Computed values

At the r2SCAN meta-GGA level, LaGdAc$_{2}$O$_{6}$ (C2/m) shows a cell volume per atom of 16.9 Å^3/atom. According to GGA-PBE, the H-Si-CH$_{2}$-Si(O)-PH$_{2}$ dimer configuration with an applied strain of −1% has an energy cost of strain and steric crowding of 1.35 eV per dimer and an ionization potential of 4.45 eV. According to HSE (33% exact exchange) with PBEsol spin-orbit shift, GaSb, doped with 10^20.6 cm⁻³ Zn, grown at 700 °C with anion share 0.73 has an acceptor ionization energy of 0.0106 eV. At the GGA-PBE level, the (0001) facet of ordered Cs$_{0.5}$Li$_{0.5}$ZrS$_{2}$ (R$\bar{3}$m) shows a γ$_{surf}$ of 0.19 J m⁻². At the GGA-PBE level, the (110) facet of CuHg$_{3}$Te$_{4}$ (I$\bar{4}$2m) shows a γ$_{surf}$ of 0.19 J m⁻². At the r2SCAN+rVV10 level, Ba$_{3}$Ti$_{2}$SnO$_{9}$ (P$\bar{3}$m1) shows a cell volume per atom of 13.1 Å^3/atom. According to r2SCAN, with faces that a learned potential relaxed and DFT didn't, SrN$_{2}$ (I4/mmm) has a 5 nm particle formation energy from slabs optimized with a machine learning potential rather than DFT of -0.564 eV atom⁻¹. According to GGA-PBEsol, ZrRhP (Pnma) has a ΔE$_{f}$ of -1.40 eV atom⁻¹. At the r2SCAN+rVV10 level, half-Heusler ZrRhBi shows a crystal density of 10.29 g/cm3, an energy above the convex hull of competing phases of -226 meV/atom and an atomisation energy per atom of 5.62 eV atom⁻¹. According to DFT-LDA, Y$_{2}$Be$_{2}$SiO$_{7}$ (P2$_{1}$) has a cell volume per atom of 10.3 Å^3/atom. Experimentally, Y2Be2SiO7 (P-421m) has a volume of 10.50 Å³/atom (diffraction). At the Quantum ESPRESSO (PBE) level, 2H-C (10 µm thick, doping 5e16 cm⁻³) (remark: an upper limit) shows a tunneling current density at breakdown (log10) of -20 A/cm². At the r2SCAN meta-GGA level, the (121) facet of Ca$_{2}$YMg$_{4}$Ge$_{4}$ (Immm) shows a γ$_{surf}$ of 0.73 J m⁻². According to r2SCAN meta-GGA, RaPtP (P2$_{1}$/c) has a cell volume per atom of 26.4 Å^3/atom. At the r2SCAN meta-GGA level, TbCo2As2 (I4/mmm) shows a ΔE$_{f}$ of -0.73 eV atom⁻¹. At the r2SCAN meta-GGA level, ScAlO$_{3}$ (R$\bar{3}$) shows a crystal density of 3.97 g/cm3 and an atomisation energy per atom of 6.74 eV atom⁻¹. In experiments on ScAlO3 (perovskite, Pnma), the density is 4.28 g/cm³. According to r2SCAN+U, CuCrO$_{4}$ (Cmcm) has a net spin moment of 0.00 μB per atom. At the r2SCAN meta-GGA level, AuGa (Pnma) shows a net spin moment of 0.00 μB per atom. At the r2SCAN meta-GGA level, Na2ZrS3 (C2/m) shows a ΔE$_{f}$ of -1.72 eV atom⁻¹. According to PET-MAD, on a structure that it relaxed and DFT didn't, the (0001) facet of BiRh$_{2}$Te$_{2}$ (P6$_{3}$/mmc) has an E$_{ads}$(O) (MLIP relaxation and energy) of 2.12 eV, an OH adsorption energy from relaxation with a machine-learned potential of 0.95 eV and an oxygen adsorption energy minus OH adsorption energy, relaxed and evaluated with a machine-learning interatomic potential of 1.18 eV. At the RPBE level, the (102) facet of ThNiPN (P4/nmm) shows an E$_{ads}$(N) from RPBE of 0.45 eV. According to r2SCAN meta-GGA, ordered Cs$_{0.5}$Na$_{0.5}$Pd$_{2}$P$_{2}$ (P4/mmm) has a net spin moment of 0.00 μB per atom. According to HSE06 hybrid DFT, K$_{2}$PdP$_{2}$ (Cmcm) has a calculated band gap E$_{g}$ of 1.78 eV. At the HSE06 hybrid DFT level, LaLuTe$_{3}$ (Fddd) shows a calculated E$_{g}$^dir of 1.26 eV. At the DFT code (r2SCAN) level, Al on 2-plane MgS on InP(110) shows a Schottky barrier height for electrons of 0.535 eV.